First-principles data

LDA+SOC run on Ge2Ga2S5 (space group P-3m1, No. 164) finished: DOS near EF (about ±0.2 eV) = 0.110 states/eV per atom
GGA-PBEsol run on Ge2AlTaO6 (space group P4/mmm, No. 123) (remark: without LO-TO splitting) finished: highest optical phonon frequency at Γ = 807 cm⁻¹
optB86b-vdW run on Co8Sb3As (space group P4mm, No. 99), spins ferromagnetic finished: DOS near EF (about ±0.4 eV) = 1.376 states/eV per atom, spin polarization near the Fermi level = -39.46 %, maximum local spin moment = 1.064 Bohr magnetons
GGA-PBEsol run on Ag5As (space group R32) finished: electronic density of states at the Fermi level N(EF) = 0.261 states/eV per atom
MACE-MPA-0 (machine-learned potential) run on In3GaN2As2 (space group P3m1, No. 156) finished: Hill shear modulus = 31.33 GPa, Young's modulus (Voigt–Reuss–Hill average) = 82.52 GPa, elastic stiffness constant C11 = 118.3 GPa, elastic stiffness constant C12 = 54.24 GPa, elastic stiffness constant C13 = 48.97 GPa, elastic stiffness constant C33 = 134.8 GPa
GGA-PBEsol run on gamma-Zn3P2O8 (space group P21/c, No. 14) finished: electron effective mass = 0.43 mₑ
GGA-PBEsol run on HfFe2C (space group Fm-3m) finished: E_form = 0.69 eV per atom
LDA run on RbFePBr (space group Cc, No. 9), +2% uniaxial strain along [001] (remark: doubtful) finished: calculated E_gap = 0.00 eV
GGA-PBEsol run on HfTi3N2 (space group Amm2) finished: maximum first-shell bond length around nitrogen = 2.193 angstrom
LDA run on monoclinic TaTe2 (space group C2/m, No. 12), +1% uniaxial strain along [100] finished: DOS near EF (about ±0.2 eV) = 0.356 states/eV per atom
GGA-PBEsol run on Nb2AsP (space group Imm2, No. 44), +1.6% biaxial strain in the (001) plane (remark: doubtful) finished: DOS near EF (about ±0.2 eV) = 0.171 states/eV per atom, average electron speed at the Fermi level = 3.217 10⁵ m/s
GFN1-xTB (tight binding) run on Al3PAs2 (space group P3m1, No. 156) finished: elastic stiffness constant C44 = 26.37 GPa, Poisson's ratio (Hill) = 0.303, empirically estimated Vickers hardness = 4.687 GPa, longitudinal sound speed in the polycrystalline material = 5.708 km s⁻¹, transverse wave speed cT in a polycrystalline solid = 3.036 km s⁻¹, θD from elastic constants = 363.2 K
PET-MAD-S 1.6 (machine-learned potential) run on Na2Bi2Se3S (space group Imm2) finished: E_form = -0.84 eV per atom
GGA-PBEsol run on In3Sc5N8 (space group P3m1) finished: calculated smallest valence-to-conduction band gap at the same k-point = 0.895 eV
SevenNet-0 (machine-learned potential) run on HfTaNbN3 (space group Imm2, No. 44) (remark: without LO-TO splitting) finished: highest optical phonon frequency at Γ = 463 cm⁻¹
r²SCAN run on KNiV3O9 (space group R3) finished: maximum local spin moment = 1.660 Bohr magnetons
GGA-PBE run on CuPt-ordered InGaSb2, at 2 GPa finished: atomic volume = 32.3 Å3/atom
GGA-PBEsol run on Ga3AlAs3Sb (space group Cm, No. 8), +0.8% uniaxial strain along [001] finished: calculated smallest valence-to-conduction band gap at the same k-point = 0.288 eV
PET-OMAD-S (machine-learned potential) run on In6As (space group R-3m) finished: E_form = 0.15 eV per atom
GGA-PBEsol run on anatase HfO2 (space group I41/amd, No. 141) finished: calculated E_gap = 4.39 eV [observed: HfO2 (phase not stated): band gap 6.0 eV (gate dielectric)]
LDA run on Hf4Co7Ge6 (space group Im-3m, No. 229), +4.5% shear strain between [110] and [001] finished: DOS near EF (about ±0.4 eV) = 0.471 states/eV per atom
GGA-PBEsol run on Ag2In2SeTe3 (space group C2), +2.4% biaxial strain in the (001) plane finished: ΔE vs. the undeformed cell = 5.605 meV per atom, average in-plane stress (tensile positive) = 1.236 GPa
optB86b-vdW run on γ-CuBr (space group F-43m, No. 216), -1% uniaxial strain along [111] (remark: without LO-TO splitting) finished: highest optical phonon frequency at Γ = 135 cm⁻¹ [observed: unstrained CuBr (F-43m): highest zone-centre phonon 135 cm⁻¹ (77 K, inelastic neutron scattering)]
rigid-ion Morse (force field) run on SrAl2ZrO6 (space group Imm2, No. 44), +0.8% biaxial strain in the (001) plane finished: ΔE vs. the undeformed cell = 1.331 meV per atom, average in-plane stress (tensile positive) = 2.498 GPa